At the MACE-MPA-0 (machine-learned potential) level, Fe2Co2Ni in I4mm shows a volume per atom of 11.4 A^3/atom. At the PW91 level, CsMn2P2 in I4/mmm (+1.6% biaxial strain in the (001) plane, other dimensions held) shows a net magnetization of 0.69 μB/atom. At the PET-MAD-S 1.6 (machine-learned potential) level, ZrHfN2 in P4/mmm (remark: without LO-TO splitting) shows a maximum zone-center phonon frequency (no LO-TO splitting) of 493 1/cm. According to GLLB-SC, ordered CdSe0.5S0.5 in F-43m has a calculated Eg of 1.62 eV. According to DFT-PBE, KTiOTe in Pmm2 (-2% biaxial strain in the (010) plane) has a calculated Eg of 0.00 eV. According to DFT-PBEsol, hexagonal-diamond germanium in P6_3/mmc (-0.5% uniaxial strain along [11-20]) has a volume per atom of 22.9 A^3/atom. In the lab, unstrained Ge (Fd-3m) shows a volume of 22.63 Å³/atom (diffraction). At the DFT-PBEsol level, ordered CdS0.6Se0.4 in R3m shows a calculated Eg^dir of 0.566 eV. According to DFT-PBEsol, silicon dioxide in P6_222 (-3.6% uniaxial strain along [1-100]) (remark: doubtful) has a hole effective mass mh* harmonically averaged over directions of 2.362 m_0. At the DFT-r2SCAN level, C in Fd-3m shows a volume per atom of 5.7 A^3/atom. When it is measured, the volume is 5.67 Å³/atom (303 K, diffraction). At the PET-OMAD-S (machine-learned potential) level, rock-salt lanthanum monoselenide in Fm-3m shows a Voigt–Reuss–Hill shear modulus of 18.33 GPa, a Hill-averaged Young's modulus of 51.32 GPa, an elastic constant C11 of 181.1 GPa, an elastic constant C12 of 37.79 GPa and an elastic constant C44 of 3.62 GPa. According to DFT-PBE, Hf2S2TeSe in P3m1 (+2.4% biaxial strain in the (0001) plane) has a near-Fermi-level density of states (DOS, window half-width ≈ 0.4 eV) of 0.119 states/eV per atom. According to PW91, HfCoSi4 in Amm2 (remark: doubtful: it includes the strain energy of another functional's geometry) has a formation energy from the elements of -0.21 eV atom⁻¹. At the LAK level, Nb3Ta3PtAl in R3 (+2.25% biaxial strain in the (0001) plane) shows a near-Fermi-level density of states (DOS, window half-width ≈ 0.2 eV) of 1.081 states/eV per atom. At the DFT-PBEsol level, InBiF4 in Cmmm shows a theoretical density of 5.215 g cm⁻³, an average nearest-neighbour interatomic distance of 2.326 Å, a cell parameter a of 8.215 Å, a length of lattice vector b of 8.354 Å, a unit-cell parameter c of 3.710 Å and an average distance from the In site to its 6 nearest neighbors of 2.688 Å. At the AM05 level, InGaNAs in P3m1 (+2.4% uniaxial strain along [1-100]) shows a volume per atom of 19.4 A^3/atom. According to DFT-PBE, lutetium oxide chloride in P4/nmm (remark: doubtful) has a ne − no of -0.223. According to DFT-PBE, ordered PbS0.6Te0.4 in R-3m (+1.6% biaxial strain in the (0001) plane, other dimensions held) has an E_strained − E_unstrained of 4.890 meV per atom and a mean in-plane stress σ∥ (positive = tensile) of 1.577 GPa. According to DFT-PBE, Ba2TiSnO6 in Fm-3m has a K0 of 148 GPa. At the DFT-PBE level, an ultrathin sheet of tantalum(IV) sulfide shows an electronic DOS g(EF) of 0.472 states/eV per atom. According to DFT-PBE, Sn2GeSi5 in R3m (+2% biaxial strain in the (100) plane, other dimensions held) has an E_strained − E_unstrained of 9.523 meV per atom and a mean in-plane stress σ∥ (positive = tensile) of 2.960 GPa. According to DFT-PBE, Sr3TiRu2O9 in Cmmm (+2.25% uniaxial strain along [100]) has a net magnetization of 0.23 μB/atom. According to DFT-PBEsol, CuNiSeTe in R3m (at 12 GPa) has a volume per atom of 15.6 A^3/atom. At the DFT-PBEsol level, BaSrZr2O6 in Fm-3m (remark: doubtful) shows a hole effective mass mh* harmonically averaged over directions of 1.222 m_0. At the DFT (LDA) level, Tl2CO in P3m1 (on the lattice of In2CO) shows a near-Fermi-level density of states (DOS, window half-width ≈ 0.2 eV) of 0.195 states/eV per atom and an average Fermi velocity of 5.220 10⁵ m/s.